Calculated properties

Q: What does PET-OMat-S (machine-learned potential) give for Be₁₂V [I4/mmm] (-1% (001) biaxial strain)?
A: The strain energy is 1.701 meV atom⁻¹ and the mean in-plane normal stress in the tension-positive convention is -3.325 GPa.

Q: What does Stillinger-Weber (force field) give for wurtzite CdSe (remark: without LO-TO splitting)?
A: The top zone-centre optical mode is 260 cm^-1.

Q: What does MACE-MPA-0 (machine-learned potential) give for Nb8Al2C3N3 [P-3m1]?
A: The elastic stiffness coefficient c44 is 115.0 GPa.

Task: estimate the DFT (LDA) result for cubic In₂Ge₂O₇ (+1% (001) biaxial strain).
Answer: atomic volume 10 Å³ per atom
Measurements on unstrained In2Ge2O7 (C2/m) find a volume of 12.73 Å³/atom (300 K, diffraction).

Q: What does DFT (LDA) give for WC [P6₃mc]?
A: The cell parameter a is 3.525 angstrom, the unit-cell edge length c is 8.588 angstrom, the theoretical density is 14.08 g/cm3, the ⟨dNN⟩ is 2.038 angstrom, the shortest C–neighbor distance in the first coordination shell is 2.035 angstrom and the distance from carbon to the furthest atom in its first coordination sphere is 2.170 angstrom.
Measurements on WC (α, hexagonal, P-6m2) find a density of 15.7 g/cm³ (293 K).

Task: estimate the DFT-PBE result for ScInGa₂O₆ [R3].
Answer: ε(0) 17

Q: What does DFT-r2SCAN give for ordered AlP₀.₈As₀.₂ [R3m]?
A: The electron band mass is 0.32 mₑ.

Task: estimate the DFT-r2SCAN result for Ru₂Co₂Ni [R3m].
Answer: total magnetic moment per atom 0.9 μ_B/atom

Task: estimate the DFT-r2SCAN result for Ta₂NbN₃ [R32] (ε_biax = +1.6% in the (101̄0) plane, all other strains zero).
Answer: lowest zone-center optical phonon frequency (negative if imaginary) 207.6 cm^-1

Q: What does DFT-PBEsol give for RbSbF₆ [R3̄]?
A: The cell parameter a is 7.683 angstrom, the unit-cell edge length c is 7.741 angstrom, the theoretical density is 4.043 g/cm3, the ⟨dNN⟩ is 2.041 angstrom, the shortest Sb–neighbor distance in the first coordination shell is 1.909 angstrom and the distance from antimony to the furthest atom in its first coordination sphere is 1.909 angstrom.
Experimentally, it has a = 7.67 Å (single crystal, single-crystal X-ray diffraction).

Task: estimate the DFT-PBEsol result for ordered Ga₀.₅Al₀.₅P [P4̄m2] (ε_biax = -2.4% in the (100) plane, all other strains zero).
Answer: ⟨dNN⟩ 2.318 angstrom, shortest Ga–neighbor distance in the first coordination shell 2.317 angstrom and distance from gallium to the furthest atom in its first coordination sphere 2.330 angstrom

Task: estimate the DFT-PBEsol result for ZrN [Fm3̄m] (at a pressure of 9 GPa).
Answer: cell parameter a 4.506 angstrom, theoretical density 7.638 g/cm3, ⟨dNN⟩ 2.253 angstrom and mean distance between the zirconium site and the 6 closest atoms 2.253 angstrom
In experiments on ZrN (cubic, Fm-3m) at ambient pressure, a = 4.56 Å (298 K). In experiments on ZrN (fcc, Fm-3m) at ambient pressure, the density is 7.09 g/cm³.

Task: estimate the DFT (LDA) result for Ti₂TaNbN₄ [R3m] (remark: doubtful: it includes the strain energy of another functional's geometry).
Answer: E_f -2.0 eV/atom

Task: estimate the DFT-PBE result for MgCdZn2S4 [P3m1] (-2% uniaxial strain along [0001]).
Answer: cell parameter a 3.996 angstrom, unit-cell edge length c 12.80 angstrom, theoretical density 3.711 g/cm3, ⟨dNN⟩ 2.389 angstrom, shortest Mg–neighbor distance in the first coordination shell 2.437 angstrom and distance from magnesium to the furthest atom in its first coordination sphere 2.446 angstrom

Task: estimate the LAK result for CoCuAl₂ [P4/mmm] (+3% uniaxial strain parallel to [001]).
Answer: total magnetic moment per atom 0.2 μ_B/atom

Task: estimate the SevenNet-l3i5 (machine-learned potential) result for a 2D sheet of ordered SnS₁.₅Se₀.₅.
Answer: E_f -0.4 eV/atom

Task: estimate the RPBE result for ordered Pd₂Ge₀.₅Si₀.₅ [P6̄m2] (lattice fixed to that of Ni₄GeSi).
Answer: mean density of states in a window of roughly ±0.2 eV centred on EF 0.336 states/eV per atom

Q: What does DFT-PBEsol give for RuNiGe2 [P21/m] (-1.2% biaxial strain in the (001) plane)?
A: The distance from nickel to the furthest atom in its first coordination sphere is 2.571 angstrom and the lattice strain Δd/d0 of the (001) planes is 1.346 %.

Q: What does PBE+D3(BJ) give for TiPtS₂Se₂ [P3̄m1]?
A: The atomic volume is 19 Å³ per atom.

Q: What does optB86b-vdW give for ReNa2Cl6 [R-3] (remark: not the ground state)?
A: The total magnetic moment per atom is 0.3 μ_B/atom.

Task: estimate the DFT-PBEsol result for ScY3O6 [R3].
Answer: atomic volume 14 Å³ per atom

Task: estimate the PBE+D4 result for Ga₂Al₂PAs₃ [Cm] (-1% uniaxial strain parallel to [100]).
Answer: atomic volume 22 Å³ per atom

Q: What does DFT-PBEsol give for LuSc3Ga2Al2O12 [R3]?
A: The theoretical Eg is 4.3 eV.

Q: What does rev-vdW-DF2 give for CdSnSe₂ [P4mm]?
A: The atomic volume is 27 Å³ per atom.

Task: estimate the DFT-r2SCAN result for Mg₂CdZnO₄ [P4mm].
Answer: mean density of states in a window of roughly ±0.2 eV centred on EF 0.021 states/eV per atom

Task: estimate the DFT-PBEsol result for LiHg2Al2 [P4/nmm].
Answer: mean density of states in a window of roughly ±0.2 eV centred on EF 0.416 states/eV per atom

Q: What does TPSS give for Pt₄BC [I4/mmm]?
A: The mean density of states in a window of roughly ±0.2 eV centred on EF is 0.316 states/eV per atom.

Task: estimate the DFT-PBE result for InAlSe₃ [C2/m].
Answer: atomic volume 25 Å³ per atom

Task: estimate the DFT-PBE result for La₂NiTiO₆ [P4/mmm] (remark: doubtful: it includes the strain energy of another functional's geometry).
Answer: E_f -2.8 eV/atom

Task: estimate the DFT-PBEsol result for SbTe [Fm3̄m].
Answer: atomic volume 30 Å³ per atom

Q: What does DFT-PBE give for SnC [Fm-3m]?
A: The theoretical density is 7.852 g/cm3, the ⟨dNN⟩ is 2.400 angstrom, the cell parameter a is 4.800 angstrom and the mean distance between the tin site and the 6 closest atoms is 2.400 angstrom.

Task: estimate the HSE06@PBE result for InGaO₃ [R32].
Answer: theoretical Eg 2.9 eV
When InGaO3 (β-Ga2O3 type, C2/m) is measured, the band gap is 3.3 eV (approximate).